DFT results

tetragonal Ti₂Ni₂Ga (space group P4/mbm); r²SCAN; lattice constant a 6.705 Å; lattice constant c 3.036 Å
orthorhombic NiSi (nickel monosilicide) (space group Pmmn), substitutional Bi on the Si site (BiSi), substitution level 1/16; SG4; substitution energy 3.6 eV
hexagonal ordered Cs₀.₅K₀.₅S (space group P6̄2m); r²SCAN; energy of mixing from KS and CsS in the P-62m structure 13.33 meV/atom
orthorhombic MoPt₂Si₃ (space group Pmc2₁), neutral Pt-on-Si antisite defect (PtSi) (next to 2 Mo, 4 Pt and 2 Si), pure-element reservoirs, 24-atom supercell; HSE (remark: doubtful: it includes the strain energy of another functional's geometry); formation energy 2.3 eV
monoclinic MnCoPt₂Ni₂ (space group P2/m), (001) facet, thickness t = 12.7 Å; HSE; magnetic moment 1.5 μB per atom
orthorhombic ordered Sc₁.₅In₀.₅ZnN (space group Amm2); GGA-PBEsol; computed band gap 0.0 eV
monoclinic ZrCl₂I₂ (space group P2/c), substitutional Se on the Cl site (SeCl), substitution level 1/12; HSE06+D3(BJ); computed widest gap near the Fermi level 1.438 eV; computed gap between filled and empty levels 1.351 eV; net spin moment of the cell 1 μB; largest spin moment on one atom 0.392 μB
TmVO4 (space group I41/amd), (110) surface, 7.5 Å film; r²SCAN (remark: doubtful: the cell isn't fully relaxed); ionization energy 7.2 eV
triclinic AgSO₄ (silver(II) sulphate) (space group P1̄), neutral O-site vacancy (VO) (site 4 of 4), 36-atom simulation cell; r²SCAN; density of states within about 0.4 eV of the Fermi level 0.280 states/eV per atom
PtPd9Au2 (space group P4/mmm), Cu substituting for Pd (site 2 of 4), 1 in 18; r²SCAN; density of states within about 0.4 eV of the Fermi level 1.346 states/eV per atom
orthorhombic ordered Sc₀.₂₅In₀.₂₅Al₀.₅N (space group Pmm2); TM; computed widest gap near the Fermi level 1.750 eV; computed gap between filled and empty levels 1.750 eV
orthorhombic CoPt₃ (space group Pmmm); PBEsol+DMFT; largest lasting moment of a d shell in the paramagnet 1.497 μB; largest instantaneous moment of a d shell 1.882 μB
monoclinic TiSn₂Se₆ (space group C2/m); r2SCAN+D3(BJ); mean spacing of the layers 6.155 Å
tetragonal InBi (indium monobismuthide) (space group P4/nmm), (101) facet, thickness t = 6.9 Å; vdW-DF3-opt1 (remark: doubtful); density of states within about 0.2 eV of the Fermi level 0.182 states/eV per atom
GeSbTe3 (space group R-3), sheet, 2 layers; r2SCAN+D3(BJ); ionization energy 4.9 eV
Cs2PoCl2Br4 (space group I4/mmm), (101) surface, 18.8 Å film; r²SCAN; computed smallest direct gap 3.137 eV
tetragonal Ti₃VRh₄ (space group I4/mmm); GGA-PBEsol; magnetic moment 0.2 μB per atom
TiTa (space group P4/nmm), (001) surface, 19.3 Å film; vdW-DF3-opt1; density of states within about 0.2 eV of the Fermi level 1.645 states/eV per atom
tetragonal BaRh₂SnAs (space group I4mm), substitutional Zn on the As site (ZnAs), substitution level 1/5; r2SCAN+SOC; density of states within about 0.4 eV of the Fermi level 0.405 states/eV per atom
tetragonal PtAu₄ (space group I4/m); OFR2; density of states within about 0.2 eV of the Fermi level 0.329 states/eV per atom
monoclinic Cs₂SiH₂F₄ (space group C2/m); HSE; computed band gap 7.2 eV
orthorhombic CoCrP₂ (space group Pmc2₁), (010) facet, thickness t = 11.5 Å; r²SCAN; computed band gap 0.0 eV
monoclinic PtNi₂Cu₃ (space group Cm), (010) facet, thickness t = 6.5 Å; r²SCAN; computed band gap 0.0 eV
tetragonal Y₂Ir₃GaSi₄ (space group P4̄m2), neutral Si-site vacancy (VSi) (site 3 of 3), 30-atom simulation cell; r²SCAN (remark: doubtful: a label or description may not fit the structure that was computed); mean outward shift of the defect site's first shell of neighbours -0.360 Å
tetragonal La₂Ni₂O₅ (space group P4₂/m); r²SCAN; electron effective mass 2.12 electron masses
trigonal BiGaTeO₆ (space group P312), (112̄0) facet, thickness t = 7.8 Å; GGA-PBEsol; ionization energy 7.1 eV
chalcopyrite silver indium disulfide, substitutional Hg on the In site (HgIn), substitution level 1/10; HSE; computed widest gap near the Fermi level 1.372 eV; computed gap between filled and empty levels 0.000 eV; vs experiment: undoped AgInS2 (I-42d): band gap = 1.87 eV (300 K)
monoclinic Ti₆AsPO (space group Cm); mBEEF (remark: doubtful: it includes the strain energy of another functional's geometry); energy of mixing from Ti6As2O and Ti6P2O in the C2/m structure 1.212 meV/atom
NaGaO₂ (sodium metagallate), (010) film, ca. 7 Å thick, outermost sodium exchanged for potassium; HISS; electron affinity 1.7 eV
monoclinic CrPt₄Cu₃ (space group C2/m), substitutional Ni on the Cu site (NiCu) (next to 4 Cr and 8 Pt), substitution level 1/12; HSE12s (remark: doubtful: the average over energy may be far from the value at the Fermi level itself, and can even change the other way); spin polarisation near the Fermi level 4.39 %
δ-AuSn (space group P63/mmc), Si substituting for Sn, 6.25% Si; HSEsol; density of states within about 0.4 eV of the Fermi level 0.258 states/eV per atom
Pb2Sn2SSe3 (space group P4mm), (110) surface, 11.9 Å film; DFT-LDA (remark: doubtful: it includes the strain energy of another functional's geometry); surface energy 0.3 J/m²